Calculated properties

| Compound | Symmetry | measured | Functional | Remark | Result |
|---|---|---|---|---|---|
| BiCdO2Cl | P21/m | a = 7.588, b = 4.14, c = 6.059 Å (293 K, powder X-ray diffraction, on the paper's own axes) | BLYP | it relaxed far from the starting structure | lattice constant a 6.790 Å; lattice constant b 4.308 Å; lattice constant c 7.794 Å; cell angle β 89.87 degrees |
| FeB-type TiSi | - | a = 6.55, b = 3.64, c = 4.99 Å (published cell of synthetic TiSi, on the paper's own axes) | DFT (PBE) | - | lattice constant a 6.534 Å; lattice constant b 3.648 Å; lattice constant c 5.008 Å |
| TmNi2B2C | I4/mmm | a = 3.487, c = 10.586 Å (295 K, neutron diffraction) | revTPSS | - | lattice constant a 3.459 Å; lattice constant c 10.418 Å |
| Magnéli phase V4O7 | - | a = 5.504 Å (four-circle X-ray diffraction, on the paper's own axes) | r²SCANh | - | lattice constant a 5.534 Å; lattice constant b 6.826 Å; lattice constant c 6.940 Å; cell angle α 63.33 degrees; cell angle β 71.56 degrees; cell angle γ 76.50 degrees |
| CrB-type ScSi | Cmcm | a = 3.988, b = 9.882, c = 3.659 Å (powder, experimental cell quoted from ICSD 42946, on the paper's own axes) | rev-vdW-DF2 | - | lattice constant a 3.973 Å; lattice constant b 9.865 Å; lattice constant c 3.657 Å |
| tetragonal CdP2 | - | a = 5.283, c = 19.808 Å (diffraction) | HSEsol | - | lattice constant a 5.266 Å; lattice constant c 19.669 Å |
| B4C | Cm | - | vdW-DF-cx | - | lattice constant a 8.781 Å; lattice constant b 5.606 Å; lattice constant c 5.052 Å; cell angle β 118.76 degrees |
| intermetallic FeGa3 | P42/mnm | a = 6.267, c = 6.56 Å (tetragonal, powder XRD) | AM05 | - | lattice constant a 6.174 Å; lattice constant c 6.448 Å |
| L21 Pd2ZrAl | - | a = 6.39 Å (L2_1, polycrystal, powder XRD Rietveld) | AM05 | - | lattice constant a 6.381 Å |
| rock-salt SrO | Fm-3m | a = 5.16 Å (cubic) | MS2 | - | lattice constant a 5.156 Å |
| zinc-blende InP | F-43m | a = 5.869 Å (cubic) | r²SCANh | - | lattice constant a 5.893 Å |
| SbF3 | Ama2 | a = 7.26, b = 7.46, c = 4.95 Å (diffraction, on the paper's own axes) | revPBE+D3 | - | lattice constant a 7.241 Å; lattice constant b 7.528 Å; lattice constant c 5.001 Å |
| lanthanum ruthenium phosphide (LaRu4P12) | Im-3 | a = 8.056 Å (filled skutterudite) | DFT (r2SCAN) | - | lattice constant a 8.081 Å |
| osmium silicide (Os2Si3) | Pbcn | a = 11.094, b = 8.927, c = 5.551 Å (diffraction, on the paper's own axes) | HSE06+D3 | - | lattice constant a 10.994 Å; lattice constant b 8.863 Å; lattice constant c 5.509 Å |
| CaTi2O4-type MgCr2O4 | - | a = 2.851, b = 9.489, c = 9.679 Å (powder, X-ray diffraction, on the paper's own axes) | r²SCAN+U | - | lattice constant a 2.839 Å; lattice constant b 9.535 Å; lattice constant c 9.691 Å |
| cubic SiP2 | - | a = 5.691 Å (diffraction) | vdW-DF2 | - | lattice constant a 5.925 Å |
| ytterbium phosphide (YbP) | Fm-3m | a = 5.555 Å (NaCl type) | rev-vdW-DF2 | - | lattice constant a 5.578 Å |
| Ca10Ge16B6O51 | Pba2 | - | revPBE | - | lattice constant a 15.419 Å; lattice constant b 26.912 Å; lattice constant c 4.817 Å |
| CdI2-type CoI2 | - | a = 3.96, c = 6.65 Å (CdI2 type) | PBE+U | - | lattice constant a 4.087 Å; lattice constant c 7.622 Å |
| intermetallic LaV2Al20 | Fd-3m | a = 14.623 Å (293 K, diffraction) | DFT (r2SCAN) | - | lattice constant a 14.488 Å |
| Bi4GeTe7 | P-3m1 | a = 4.36, c = 23.92 Å (powder XRD) | AM05 | - | lattice constant a 4.347 Å; lattice constant c 24.110 Å |
| tetragonal CsAuI3 perovskite | I4/mmm | a = 8.285, c = 12.085 Å (tetragonal distorted perovskite, single crystal, 298 K, single-crystal X-ray diffraction) | DFT (r2SCAN) | - | lattice constant a 8.358 Å; lattice constant c 12.255 Å |
| anti-ReO3 Cu3N | - | a = 3.807 Å (ReO3 type) | DFT (PBE) | - | lattice constant a 3.828 Å |
| intermetallic Th7Rh3 | P63mc | a = 10.031, c = 6.287 Å (D102) | revPBE | - | lattice constant a 10.081 Å; lattice constant c 6.335 Å |